DFT results

Within DFT (r2SCAN), 2H-copper(I) aluminate (+1.5% biaxial strain in the (10-10) plane) is found to have a volume of 10.1 Å3/atom. Measurements on unstrained CuAlO2 (P63/mmc) find a volume of 9.99 Å³/atom (diffraction).